DFT results

Q: What does PET-OMat-S (machine-learned potential) give for trigonal Ga3NP2 [P3m1]?
A: The c44 is 47.80 GPa, the ν_VRH is 0.254, the Vickers hardness predicted by an empirical model is 7.796 GPa, the speed of sound (longitudinal, polycrystalline) is 5.931 km s⁻¹, the aggregate shear-wave velocity V_S is 3.408 km s⁻¹ and the Debye characteristic temperature from elastic data is 432.0 K.

Q: What does r2SCAN meta-GGA give for monoclinic HfPdNi2Si4 [Pm] (remark: doubtful: it relaxed to a cell whose proportions differ from the given one's by over 8%)?
A: The DOS within ~0.2 eV of E_F is 0.381 states/eV per atom.

Task: estimate the HSE06 hybrid DFT result for HgZnS2 [P63mc].
Answer: computed E_g^dir 1.202 eV

Q: What does PET-OMat-S (machine-learned potential) give for Hf2OsPdP2 [P-4m2]?
A: The c44 is 61.77 GPa, the ν_VRH is 0.354, the speed of sound (longitudinal, polycrystalline) is 4.553 km s⁻¹, the aggregate shear-wave velocity V_S is 2.164 km s⁻¹ and the Debye characteristic temperature from elastic data is 275.8 K.

Task: estimate the RS-DDH result for Li2Ba7Cd2P12O40 [P-1].
Answer: computed E_g 7.52 eV

Task: estimate the MGGAC result for rhombohedral GdNiO2 [R-3m].
Answer: DOS within ~0.2 eV of E_F 1.108 states/eV per atom, Fermi velocity averaged over the Fermi surface 0.881 10⁵ m/s, spin polarisation of the electronic states near the Fermi level 100 % and max. atomic spin moment m_s 6.781 μB

Q: What does PBEsol+DMFT give for cubic Ni2GeS4 [Fd-3m] (+3% biaxial strain in the (001) plane)?
A: The largest persistent d-electron local moment in the paramagnet is 0.533 μB, the maximum instantaneous local moment of a d shell is 1.173 μB and the quasiparticle mass enhancement factor m*/m_b is 1.984.

Task: estimate the PET-OMAD-S (machine-learned potential) result for alpha-yttrium disilicate [P-1] (-0.5% uniaxial strain along [001]).
Answer: strain energy 0.132 meV/atom and uniaxial stress (tension positive) -0.688 GPa

Task: estimate the r2SCAN meta-GGA result for rhombohedral TiHfN2 [R-3m] (at 4 GPa).
Answer: cell volume per atom 10.4 Å^3/atom

Task: estimate the MACE-MPA-0 (machine-learned potential) result for 8H-zinc sulfide.
Answer: cell volume per atom 20.2 Å^3/atom
Experiment gives it a volume of 19.71 Å³/atom (8-layer polytype, diffraction).

Q: What does DFT (PBEsol) give for monoclinic Sn2Ta2O7 [C2/m]?
A: The m_e* is 1.30 m_e.

Q: What does vdW-DF2 give for trigonal InGaSb2 [P3m1]?
A: The lowest q = 0 optical phonon frequency ν_opt (minus sign if imaginary) is 32.23 1/cm.

Task: estimate the r2SCAN meta-GGA result for GaIn5As3Sb3 [Pmm2].
Answer: cell volume per atom 30.7 Å^3/atom

Q: What does HSE06 hybrid DFT give for K2BaSnI6 [R3]?
A: The m_e* is 0.84 m_e.

Task: estimate the DFT (PBEsol) result for orthorhombic WRu [Pmma].
Answer: E_f 0.07 eV/atom

Q: What does HSE06 hybrid DFT give for tetragonal Na2H4InO4I [P4/nmm]?
A: The cell volume per atom is 14.8 Å^3/atom.

Task: estimate the DFT (PBEsol) result for trigonal LiAlW2O8 [P-3m1] (remark: doubtful).
Answer: m_e* 2.95 m_e

Q: What does HSE06 hybrid DFT give for antifluorite rubidium oxide?
A: The cell volume per atom is 25.9 Å^3/atom.
In experiments on it, the volume is 25.52 Å³/atom (diffraction).

Q: What does PBEsol+DMFT give for rhombohedral Ta2CoNiSi2 [R-3m]?
A: The largest persistent d-electron local moment in the paramagnet is 0.119 μB, the maximum instantaneous local moment of a d shell is 1.357 μB and the quasiparticle mass enhancement factor m*/m_b is 1.143.

Q: What does PET-OMat-S (machine-learned potential) give for orthorhombic WPt5 [Amm2]?
A: The bulk modulus is 252 GPa.

Q: What does SevenNet-l3i5 (machine-learned potential) give for rhombohedral MgLu2SiSe6 [R-3]?
A: The lowest q = 0 optical phonon frequency ν_opt (minus sign if imaginary) is 57.44 1/cm.

Task: estimate the HSE06 hybrid DFT result for NiIn2SnO6 [R3].
Answer: computed E_g 2.78 eV

Q: What does LAK give for tetragonal carbon disulfide (CS2) [P42/mnm] (remark: doubtful)?
A: The directional harmonic mean hole mass ⟨1/m_h*⟩⁻¹ is 1.190 m_e.

Q: What does DFT-LDA give for TaAu5 [P4/mmm]?
A: The cell volume per atom is 16.6 Å^3/atom.